Calculated properties

GGA-PBE gives ZrTiC2 (Pmmn) a mean atomic volume of 11.7 Å³/atom.
LDA gives a (100) slab of anti-K2NiF4-type Ca4Bi2O (9.4 Å thick) an electron affinity χ of 2.37 eV.
rev-vdW-DF2 predicts that a neutral missing Se atom in MoSeTe (P-6m2) (24-site supercell) has a mean outward displacement of first-shell atoms from the defect site of -0.023 Å and a maximum host-atom displacement Δr_max of 0.041 Å.
GGA-PBE predicts that Cd2MnS3 (Imm2) has a magnetization M of 0.83 μB per atom.
PET-OMat-S (machine-learned potential) predicts that a (110) slab of B2 TiRu (Pm-3m) (12.9 Å thick) has a surface energy of 2.52 J m-2.
RPBE gives a (100) slab of MgMnGe (P4/nmm) (3.9 Å thick) (remark: doubtful: it includes the strain energy of another functional's geometry) a surface energy of 1.04 J m-2.
PBE+D3(BJ) predicts that BaPb3 (Pm-3m) has a mean atomic volume of 33.5 Å³/atom.
PBEsol+D3(BJ) gives a Pb substitutional on Ga (site 1 of 2) in In3Ga2AlP6 (P3m1) (on 1 of 6 sublattice sites) (remark: doubtful) a total magnetic moment per cell of 0.197 μB and a largest local spin magnetic moment μ_spin of 0.021 μB.
PET-OMAD-S (machine-learned potential) gives a neutral Ni antisite on the Al site (site 2 of 2) in Ni3Al4 (P-1) (35-atom cell, Al-rich growth conditions) a formation enthalpy of 2.56 eV.
GGA-PBEsol gives a neutral interstitial H atom in InAlN2 (Cm) (biaxial ε_∥ = +1%, (10-10) plane in the ordered lattice's basis, cell size 32 atoms) a maximum host-atom displacement Δr_max of 0.226 Å.
GGA-PBEsol gives a sheet of MoSTe an average two-dimensional elastic modulus E_2D of 110.2 N/m.
GGA-PBE gives a Bi substitutional on Sn (next to 4 Sn) in SiSn (R3m) (on 1 of 16 sublattice sites) (remark: doubtful: it includes the strain energy of another functional's geometry) a ΔE_sub of 0.56 eV.
Experiment gives Ni (Fm-3m) a volume of 10.94 Å³/atom (293 K, diffraction). MACE-MPA-0 (machine-learned potential) gives nickel (Fm-3m) a mean atomic volume of 10.9 Å³/atom.
HSE06@PBE predicts that a neutral native S interstitial in PtPdSe3S (P21) (24-site supercell) has a calculated largest energy gap near the Fermi level of 0.965 eV and a calculated gap between the highest occupied and lowest unoccupied levels of 0.965 eV.
As measured, the (110) surface of Cu (Fm-3m) has a work function of 4.48 eV (fcc, single crystal, (110) face, photoemission). GGA-PBEsol gives a (110) slab of copper (Fm-3m) (9.0 Å thick) a WF of 4.46 eV.
GGA-PBEsol gives a (10-10) slab of 2H-silicon carbide (10.7 Å slab, dangling bonds saturated with H) a distance between the slab's top and bottom atomic planes, not counting H of 8.834 Å and a smallest separation between two non-hydrogen atoms of 1.872 Å.